Formula	Space group	System	Method	Remark	Result	measured
cubic Zr₃SiO₈	P-43m	+2.4% [110] uniaxial strain	rigid-ion Morse (force field)	-	volume 10.9 Å³ per atom	-
tetragonal Co₃Pt₂Ni₃	P-4m2	-	LDA	-	density of states within about 0.2 eV of the Fermi level 1.323 states/eV per atom; spin polarisation near the Fermi level -49.40 %; largest spin moment on one atom 1.585 μB	-
θ-TaN	P-6m2	-	r2SCAN	-	volume 10.8 Å³ per atom	volume = 10.78 Å³/atom (diffraction)
hexagonal In₂GaAlO₆	P-6m2	-	PBEsol	-	lowest optical phonon at the zone centre (negative if imaginary) 87.41 cm⁻¹; mean electronic relative permittivity 4.232; long-wavelength refractive index (mean over directions) 2.057; birefringence (extraordinary less ordinary index) -0.022	-
monoclinic Rb₂TaNbO₆	Pm	-	BLYP	-	calculated band gap 2.02 eV	-
hexagonal Cu₂InGaO₄	P-6m2	+1.5% [0001] uniaxial strain	PBE	without LO-TO splitting	highest zone-center phonon frequency 669 cm⁻¹	-
chalcopyrite zinc tin arsenide	-	-	SevenNet-l3i5 (machine-learned potential)	-	formation energy -0.20 eV per atom	formation enthalpy = -58.6 kJ/mol
SnGeSi2O8	Immm	at 9 GPa	PET-OMAD-S (machine-learned potential)	-	volume 9.0 Å³ per atom	-
trigonal In₂GaP₂As	P-3m1	-	LDA	-	lattice constant a 3.782 Å; lattice constant c 9.361 Å; density 6.245 g/cm³; mean distance to the nearest neighbour 2.650 Å	-
niobium diselenide	-	two-dimensional crystal	PBE	-	density of states within about 0.4 eV of the Fermi level 0.523 states/eV per atom	-
rhombohedral HfZrC₂	R-3m	(0001) plane strained biaxially by +2%	PBEsol	-	density of states within about 0.2 eV of the Fermi level 0.149 states/eV per atom; energy relative to the unstrained cell 15.49 meV/atom; mean in-plane stress, positive in tension 9.603 GPa	-
RhAgCu4	R-3m	-	PBEsol	doubtful	density of states within about 0.2 eV of the Fermi level 0.704 states/eV per atom	-